mBJ run on ordered In0.2Ga0.8As (Imm2), (001) in-plane biaxial strain of +1% finished: calculated energy gap = 0.83 eV; vs lab value: In0.2Ga0.8As (alloy, F-43m): band gap 1.13 eV (film, 300 K, direct, epitaxial single crystal on (100) GaAs, n = 1e17 to 1e18 cm-3, electroreflectance)
DFT-HSE06 run on rutile SnO2 (P42/mnm), started as Pnnm finished: calculated energy gap = 2.03 eV; vs lab value: band gap 3.7 eV (n-type)
PBE0@PBE run on B2NAs (P-6m2) finished: calculated energy gap = 1.22 eV
DFT-PBEsol run on NiAs-type MoN (P63/mmc), under uniaxial strain of +3% in the [11-20] direction, other dimensions fixed finished: calculated energy gap = 0.00 eV; vs lab value: unstrained MoN (P63mc): band gap 0 eV (a metal, no gap)
DFT-PBE run on CuS (P42/mmc), -1% uniaxial deformation along [110] finished: calculated energy gap = 0.00 eV
PBE0@PBE run on LaLuAl2O6 (P-3m1), under 6 GPa finished: calculated energy gap = 6.23 eV
DFT-PBEsol run on ordered Sr0.5Ca0.5Zr0.5Ti0.5O3 (Pmm2) finished: calculated energy gap = 2.73 eV
SCAN run on MoH (P42/mmc) finished: calculated energy gap = 0.00 eV
HSEsol run on ordered Hf0.25Zr0.75O2 (I4/mmm) finished: calculated energy gap = 4.94 eV
DFT (LDA) run on Cr2PI (Pmn21) finished: calculated energy gap = 0.00 eV
DFT (LDA) run on TaNbCN (Cm) finished: calculated energy gap = 0.00 eV
HSE06@PBE run on BaSr2Cl6 (P-6), -3% biaxial strain in the (0001) plane finished: calculated energy gap = 6.16 eV
DFT-PBEsol run on TiGaSb (Fdd2), (010) plane strained biaxially by +2.4%, remaining dimensions unchanged finished: calculated energy gap = 0.00 eV
HSE06@PBE run on Hf3ZrO8 (P-42m), +1% biaxial strain in the (001) plane finished: calculated energy gap = 6.22 eV
DFT (LDA) run on ordered GeTe0.5Se0.5 (Pmc21), -3.6% uniaxial deformation along [100] finished: calculated energy gap = 0.31 eV
HSE06@PBE run on orthorhombic ZnGeN2 (Pna21), -1.5% biaxial strain in the (001) plane finished: calculated energy gap = 3.23 eV; vs lab value: unstrained ZnGeN2 (Pna21): band gap 3.4 eV (direct)